At the Stillinger-Weber (force field) level, hexagonal HgZnSe2 [P63mc] (50% unlike-species pairs, P3m1 ordering) shows a V/N of 25.3 Å³/atom.

According to PBEsol+D3(BJ), orthorhombic Ga3AlN2P2 [Cmm2] ((001) in-plane biaxial strain of +3.6%) has a V/N of 15.6 Å³/atom.

According to PBEsol, trigonal NbTi2W3N6 [P3m1] has a V/N of 9.9 Å³/atom.

At the PET-OMat-S (machine-learned potential) level, tetragonal SrBi2Ta2O9 (4 GPa) shows a V/N of 13.4 Å³/atom. Experimentally, SrBi2Ta2O9 (I4/mmm) at ambient pressure has a volume of 13.85 Å³/atom (diffraction).

According to MACE-MPA-0+D3(BJ) (machine-learned potential), MgZnSe2 [R3m] has a V/N of 24.5 Å³/atom.

According to PBEsol, trigonal In4Sb3As [P3m1] has a V/N of 33.0 Å³/atom.

According to SevenNet-l3i5 (machine-learned potential), TiO2(B) ((001) in-plane biaxial strain of -1.5%) has a V/N of 12.0 Å³/atom. Experimentally, unstrained TiO2 (P42/mnm) has a volume of 10.39 Å³/atom (diffraction).

At the PET-OMat-S (machine-learned potential) level, cubic PtInAl [F-43m] ((001) in-plane biaxial strain of +3.6%) shows a V/N of 20.7 Å³/atom.